First-principles data

Compound	Space group	System	measured	Method	Remark	Result
β-GaS	-	-	volume 21.57 Å³/atom (diffraction)	revPBE	it relaxed far from the starting structure	atomic volume 30.0 Å3/atom
orthorhombic Cs2Ba3(P2O7)2	P212121, orthorhombic	-	a = 9.017, b = 9.606, c = 18.689 Å (296 K, diffraction, on the paper's own axes)	r²SCAN+D3	-	a-axis lattice constant 8.990 Å; lattice parameter b 9.553 Å; length of lattice vector c 18.721 Å
marcasite RuP2	-	-	volume 14.42 Å³/atom (diffraction)	SCAN	-	atomic volume 14.4 Å3/atom
Mg3Al2Si3O12 garnet	-	single point on the r2SCAN geometry	band gap 8.7 eV (pyrope, 300 K, normal-incidence specular reflectance)	evGW0	-	theoretical Eg^dir 9.03 eV
CeB4	P4/mbm	-	a = 7.21, c = 4.09 Å (D1e)	LAK	-	a-axis lattice constant 7.235 Å; length of lattice vector c 4.117 Å
huntite-type GdFe3(BO3)4	-	-	-	PBE+D3	D3 may have made this false	spin magnetic moment of Gd 6.81 μ_B; spin magnetic moment of Fe 3.77 μ_B
FeSi-type PdGa	-	-	-	r²SCAN+D3	-	longitudinal velocity of sound 4.87 km s⁻¹; transverse speed of sound 2.44 km s⁻¹; Debye temperature 335 K
CeAl2	Fd-3m	-	-	LAK	in its own antiferromagnetic order	net magnetic moment μ 0.00 μB per atom
cubic ScAu	Pm-3m, cubic	-	formation enthalpy -152 kJ/mol, or -0.789 eV/atom	r²SCAN+rVV10	-	enthalpy of formation -0.85 eV atom⁻¹
Nb2SnC MAX phase	-	-	-	LAK	-	second-order elastic constant C33 251 GPa; second-order elastic constant C44 96.3 GPa; second-order elastic constant C66 77.1 GPa
o-TbMnO3	-	-	-	BLYP	in its own antiferromagnetic order; 4f moments left out	net magnetic moment μ 0.00 μB per atom
hexagonal Nd3Ni13B2	P6/mmm, hexagonal	-	-	vdW-DF-cx	4f moments left out	spin magnetic moment of Ni 0.24 μ_B
wolframite-type MgWO4	P2/c, monoclinic	-	formation enthalpy -366.3 kcal/mol (298 K)	revTPSS	-	enthalpy of formation -2.41 eV atom⁻¹
wittichenite (BiCu3S3)	-	-	volume 19.26 Å³/atom (diffraction)	r2SCAN	-	atomic volume 19.2 Å3/atom
KTaO3	Pm-3m	-	shear modulus 124 GPa, Young's modulus 316 GPa, Poisson's ratio 0.27, C11 393.6 GPa, C12 103 GPa (cubic, single crystal, 298 K)	optB86b-vdW	-	orientation-averaged shear modulus G 128 GPa; E (polycrystalline average) 316 GPa; orientation-averaged Poisson's ratio 0.235; second-order elastic constant C11 444 GPa; second-order elastic constant C12 76.9 GPa; second-order elastic constant C13 76.9 GPa
CaTaO2N	Pmc21	-	-	RPBE	-	a-axis lattice constant 7.893 Å; lattice parameter b 5.658 Å; length of lattice vector c 5.784 Å
tetragonal LuNi2B2C	I4/mmm, tetragonal	-	-	optB88-vdW	-	net magnetic moment μ 0.00 μB per atom
perovskite KZnF3	Pm-3m	-	-	r²SCAN+rVV10	-	enthalpy of formation -2.88 eV atom⁻¹
tetragonal Bi2O2Se	I4/mmm, tetragonal	-	volume 18.49 Å³/atom (diffraction)	vdW-DF2	-	atomic volume 20.9 Å3/atom
α-Na3AlF6	-	-	formation enthalpy -3312 kJ/mol (298 K, Kubaschewski's thermochemical tables)	vdW-DF-cx	-	enthalpy of formation -3.21 eV atom⁻¹
YGa	Cmcm	-	a = 4.302, b = 10.86, c = 4.073 Å (on the paper's own axes)	LDA	-	a-axis lattice constant 4.230 Å; lattice parameter b 10.668 Å; length of lattice vector c 3.973 Å
cyclohexasulfur (S)	-	-	volume 24.10 Å³/atom (diffraction)	HSE06+D3	-	atomic volume 22.4 Å3/atom
antifluorite Mg2Pb	-	-	formation enthalpy -52.7 kJ/mol (fluorite, 298 K)	PET-OMat (a learned potential that was trained on PBE), at its own relaxed structure and not DFT's	-	enthalpy of formation -0.04 eV atom⁻¹
FeB-type YPt	Pnma, orthorhombic	-	formation enthalpy -208 kJ/mol (powder, direct synthesis calorimetry at 1473 K)	PBE	-	enthalpy of formation -1.27 eV atom⁻¹